| Crystal | Symmetry | lab value | Functional | Average volume per atom [Å^3/atom] |
|---|---|---|---|---|
| pyrite-type NiS2 | Pa-3 | volume = 15.24 Å³/atom (135 K, diffraction) | vdW-DF2 | 17 |
| Th3P4-type La3Te4 | - | volume = 31.79 Å³/atom (diffraction) | vdW-DF2 | 36 |
| rock-salt CsH | Fm-3m | volume = 32.40 Å³/atom (diffraction) | SCAN | 32 |
| hexagonal RbSc(SeO3)2 | P63mc | volume = 16.57 Å³/atom (298 K, diffraction) | revPBE | 19 |